DFT results

1. trigonal HgS2Zn in P3m1: Stillinger-Weber (force field) volume 22.3 Å^3/atom
2. orthorhombic GeHfO10W2 in Pmm2, (001) plane strained biaxially by -3%: SevenNet-l3i5 (machine-learned potential) volume 12.6 Å^3/atom
3. MnNi2Cu in Cmmm, +1% uniaxial strain along [100]: DFT-LDA volume 10.6 Å^3/atom
4. trigonal Ga2In6S3Se5 in P3m1, uniaxial [1-100] strain of -3%: PBE+D3(BJ) volume 26.5 Å^3/atom
5. Cu3Au-type Cu3Pd, (111) plane strained biaxially by +2%: r2SCAN meta-GGA volume 12.7 Å^3/atom [observed: unstrained Cu3Pd (Pm-3m): volume = 12.56 Å³/atom (diffraction)]
6. wurtzite mercury sulfide: Stillinger-Weber (force field) volume 25.1 Å^3/atom [observed: HgS (F-43m): volume = 25.05 Å³/atom (diffraction)]
7. orthorhombic Pt3SbSnZn3 in Pmm2, (100) plane strained biaxially by -0.75%: PET-MAD-S 1.6 (machine-learned potential) (remark: doubtful: it relaxed to a cell whose proportions differ from the given one's by over 8%) volume 17.1 Å^3/atom
8. cubic potassium hexachloroniobate(V) in F-43m: PBE+D3(BJ) volume 29.5 Å^3/atom
9. tetragonal Ga2PSb in P-4m2: LAK volume 25.5 Å^3/atom
10. perovskite yttrium scandate, (001) plane strained biaxially by +1.5%: DFT (PBE) volume 12.7 Å^3/atom
11. Al4PAs2Sb in Amm2: vdW-DF2 volume 26.2 Å^3/atom
12. tetragonal Bi2GeTe4 in I-4m2: DFT (PBE) volume 34.2 Å^3/atom [observed: Bi2GeTe4 (R-3m): volume = 29.61 Å³/atom (diffraction)]